NbSnS$_4$ (No. 10), isolated sheet, 1 layer / PBE+D3(BJ) / work function 5.65 eV
half-Heusler lithium zinc phosphide / PET-OMAD-S+D3(BJ) (machine-learned potential) / volume 14.5 Å³ per atom; vs experimental value: volume 16.08 Å³/atom (diffraction)
Mg$_3$H$_2$Cl$_4$ (No. 139) / LDA / electron effective mass 0.63 electron masses
AuZr$_2$ (No. 139), (001) facet, 22.8 Å film / PBE / density of states within about 0.2 eV of the Fermi level 0.847 states/eV per atom
aurous bromide (No. 138), $\mathrm{Pt_{Au}}$ center, 1 in 16 / PBE+D3(BJ) (remark: doubtful) / net spin moment of the cell 0.326 μB / largest spin moment on one atom 0.116 μB
ordered In$_{0.5}$Ga$_{0.5}$Se (No. 123), (110) facet, 8.6 Å film / PBE / work function 4.58 eV
In2GaAlAsN3 (Pm) / LDA / formation energy -0.47 eV per atom
scandium orthoaluminate (No. 161), $\mathrm{H_{i}}^{×}$ center, 70-atom cell / PBEsol / net spin moment of the cell 0.995 μB / largest spin moment on one atom 0.065 μB
hcp strontium, (10$\bar{1}$0) facet, 14.5 Å film / PBEsol / work function 2.58 eV; vs experimental value: Sr (Fm-3m): work function 2.74 eV (approximate, photoelectric threshold)
4H-SiC (P63mc), neutral C vacancy (site 1 of 2), 32-atom cell, C-rich / PBE+D3 (remark: doubtful: it includes the strain energy of another functional's geometry) / formation energy 4.42 eV
ilmenite-type lithium metaniobate / PBEsol+D3(BJ)-ATM / elastic constant C44 25.95 GPa / Poisson's ratio (Hill average) 0.300 / longitudinal speed of sound in a polycrystal 5.815 km/s / transverse speed of sound in a polycrystal 3.107 km/s / elastic Debye temperature 468.3 K; vs experimental value: LiNbO3 (R3c): Poisson's ratio 0.25, longitudinal speed of sound 7.4 km/s, transverse speed of sound 3.57 km/s, Debye temperature 572.2 K (298 K, from elastic constants, Hill average from single-crystal elastic constants, ultrasonic pulse)
GaNbO4 (I-4m2) / MACE-MPA-0 (machine-learned potential) / volume 12.7 Å³ per atom; vs experimental value: GaNbO4 (C2): volume 12.59 Å³/atom (diffraction)